According to r2SCAN meta-GGA, MoTa2Ti (Fm-3m) has an average volume per atom of 17.0 Å³ per atom.
At the HSE06 hybrid DFT level, AlNi4Sc (Cmmm) shows an average volume per atom of 13.0 Å³ per atom.
At the HISS+SOC level, Zn4SSe2Te (P-4m2) shows an average volume per atom of 23.2 Å³ per atom.
At the AM05 level, Hf2Si (I4/mcm) (-1% uniaxial strain along [110]) shows an average volume per atom of 18.0 Å³ per atom.
According to HSE06 hybrid DFT, TaTi2Si3 (P2/m) has an average volume per atom of 14.6 Å³ per atom.
According to HISS, VWCN (Amm2) has an average volume per atom of 9.3 Å³ per atom.
As measured, BN (F-43m) has a volume of 5.91 Å³/atom (diffraction). According to r2SCAN meta-GGA, BN (R3m) has an average volume per atom of 5.9 Å³ per atom.
Experimentally, Ta2Sr2O7 (Cmc21) has a volume of 13.84 Å³/atom (diffraction). At the DFT (PBEsol) level, Ta2Sr2O7 (C2/m) shows an average volume per atom of 17.6 Å³ per atom.
According to PET-MAD-S 1.6 (machine-learned potential), ordered Mg0.75Cd0.25S (P-43m) has an average volume per atom of 23.3 Å³ per atom.
According to DFT-LDA, CuIrRuTa (Pmmm) has an average volume per atom of 13.7 Å³ per atom.
According to r2SCAN meta-GGA, Y2C3N6 (C2/m) (+2.4% biaxial strain in the (001) plane) has an average volume per atom of 13.3 Å³ per atom.
At the PET-OMAD-S (machine-learned potential) level, AlAg2BSe4 (I-4) shows an average volume per atom of 21.3 Å³ per atom.
According to r2SCAN meta-GGA, RhIr3 (Pm-3m) has an average volume per atom of 14.1 Å³ per atom.
At the SCAN+rVV10 level, Ga4Ta2Sc (I4/mmm) shows an average volume per atom of 16.7 Å³ per atom.
At the OFR2 level, In2LiPd (Fm-3m) shows an average volume per atom of 17.3 Å³ per atom.
According to DFT (PBEsol), SnB2TiO6 (R-3) (-0.8% biaxial strain in the (11-20) plane) has an average volume per atom of 10.9 Å³ per atom.
According to r2SCAN meta-GGA, In3ZnBa2 (Cm) has an average volume per atom of 31.0 Å³ per atom.
At the optB88-vdW level, AgLuSSe (R-3m) shows an average volume per atom of 22.8 Å³ per atom.
At the HSE06 hybrid DFT level, ordered MgZn0.5Cd0.5In (P-4m2) shows an average volume per atom of 23.8 Å³ per atom.
According to r2SCAN+rVV10, Ga2S2Te (R3m) has an average volume per atom of 21.4 Å³ per atom.
As measured, InPt3 (Pm-3m) has a volume of 15.86 Å³/atom (diffraction). According to DFT (PBEsol), Cu3Au-type InPt3 has an average volume per atom of 15.9 Å³ per atom.
Measurements on GeO2 (P42/mnm) find a volume of 9.26 Å³/atom (diffraction). According to r2SCAN meta-GGA, beta-cristobalite-type GeO2 (I-42d) has an average volume per atom of 16.1 Å³ per atom.
Measurements on Mg2Si (Fm-3m) find a volume of 21.34 Å³/atom (diffraction). At the PET-OMat-S (machine-learned potential) level, cubic Mg2Si shows an average volume per atom of 21.5 Å³ per atom.
At the HISS level, HgHf5 (P4/mmm) shows an average volume per atom of 22.3 Å³ per atom.
According to PET-OMat-S (machine-learned potential), GaInS2Te (Cc) has an average volume per atom of 29.9 Å³ per atom.
According to optB86b-vdW, ordered Mg0.2Cd0.4Hg0.4Se (I-4m2) has an average volume per atom of 28.8 Å³ per atom.
According to HISS, Cd2PbRb2Te4 (C2/m) has an average volume per atom of 37.4 Å³ per atom.
At the PET-OMat-S (machine-learned potential) level, FePdCu2 (P4mm) shows an average volume per atom of 12.8 Å³ per atom.
According to PET-OMAD-S (machine-learned potential), ZnGaZr4C2 (P-6m2) has an average volume per atom of 16.5 Å³ per atom.
According to r2SCAN+D3(BJ)-ATM, Hf2Ba3O7 (I4/mmm) has an average volume per atom of 15.7 Å³ per atom.
At the MS2 level, GaAgSrCa (F-43m) shows an average volume per atom of 27.1 Å³ per atom.
At the HISS level, In2GaBBi2Sb2 (Pmm2) shows an average volume per atom of 29.6 Å³ per atom.